Simulation summary

- RhPdAs in P4/nmm, +1.6% uniaxial strain along [100]: r2SCAN meta-GGA DOS near EF (about ±0.2 eV) 0.146 states/eV per atom, E(ε) − E(0) 1.619 meV/atom, uniaxial stress σ (positive in tension) 2.103 GPa
- Ba3Ge2Si2 in Immm: GGA-PBEsol mean atomic volume 28.5 Å3/atom
- CdIn7 in Fm-3m: GGA-PBEsol mean atomic volume 25.0 Å3/atom
- AgHf2N3 in P-3m1: DFT-LDA electron effective mass 0.68 m₀
- TiV3S5Te3 in P3m1: rev-vdW-DF2 heat of formation -0.81 eV/atom
- C10H6Ga2F4N4 in C2/m, -1.5% uniaxial strain along [001]: r2SCAN+rVV10 calculated lowest direct bandgap 4.122 eV
- TiV15 in Pm-3m: GGA-PBEsol wavenumber of the lowest-lying optical phonon at the Brillouin zone centre (negative if imaginary) 138.4 cm^-1
- YReFe4 in F-43m: r2SCAN meta-GGA calculated band gap Eg 0.00 eV
- C16H8N2 in P-1: optB86b-vdW (remark: doubtful: it includes the strain energy of another functional's geometry) heat of formation 0.09 eV/atom
- Pt3Ni4 in C2/m: r2SCAN meta-GGA net magnetic moment μ 0.63 μB/atom
- gamma-SeO2 in Pmc2_1, +3.6% shear strain between [001] and [100]: B1WC calculated lowest direct bandgap 5.138 eV
- PuSb in Fm-3m, +2.25% biaxial strain in the (001) plane: HSE06 hybrid DFT calculated band gap Eg 0.00 eV
- Mg5ZnSTe5 in P3m1: r2SCANh calculated lowest direct bandgap 2.586 eV
- WNi in Pmma: GGA-PBEsol wavenumber of the lowest-lying optical phonon at the Brillouin zone centre (negative if imaginary) 57.91 cm^-1
- layered perovskite Sr2RuO4: AM05 mean atomic volume 13.5 Å3/atom; vs experimental value: volume 13.60 Å³/atom (diffraction)
- Ti4CoCu8Al3 in P4/mmm: HISS (remark: doubtful: the cells may be in different spin or electronic states, so their differences needn't come from the stated change) DOS near EF (about ±0.4 eV) 0.348 states/eV per atom, spin polarization near EF 8.69 %, largest on-site spin moment 2.158 μB
- C8H10 in P2_1/c, at 3 GPa: DSH calculated lowest direct bandgap 6.464 eV
- C6HI2N3O6 in C2: SevenNet-l3i5+D3(BJ) (machine-learned potential) bulk modulus 14 GPa
- V4CrMn in P4/mmm, -1.2% biaxial strain in the (100) plane: TASK DOS near EF (about ±0.2 eV) 0.770 states/eV per atom
- YMgAl4 in F-43m: HSE06 hybrid DFT calculated band gap Eg 0.00 eV
- Si2CN4 in Aea2: r2SCAN+rVV10 (remark: doubtful) reciprocal of the direction-averaged inverse hole effective mass 2.137 m₀
- Mo3SSe5 in Cm, +0.75% biaxial strain in the (001) plane: rev-vdW-DF2 (remark: doubtful) electron effective mass 0.62 m₀
- Cs2NaZnF6 in Fm-3m, -1% biaxial strain in the (111) plane: GGA-PBEsol (remark: doubtful: the average over energy may be far from the value at the Fermi level itself, and can even change the other way) DOS near EF (about ±0.2 eV) 0.949 states/eV per atom
- SrTa2O6 in P4/mmm, +2% biaxial strain in the (001) plane: MN12-L median energy of optical transitions 7.061 eV